Computed values

IrCo7 [P-6m2], -1.5% biaxial strain in the (0001) plane by PET-OMat-S (machine-learned potential) -> volume 11.2 Å³/atom
FeNi2Pd [R3m, no. 160] by MACE-MPA-0 (machine-learned potential) -> volume 12.6 Å³/atom
marcasite FeS2 [Pnnm] by PET-OMat-S (machine-learned potential) -> volume 13.6 Å³/atom [measured: volume = 13.61 Å³/atom (diffraction)]
NbO4Zr [P-4m2, no. 115], -1.2% (001) biaxial strain by PBEsol -> volume 10.5 Å³/atom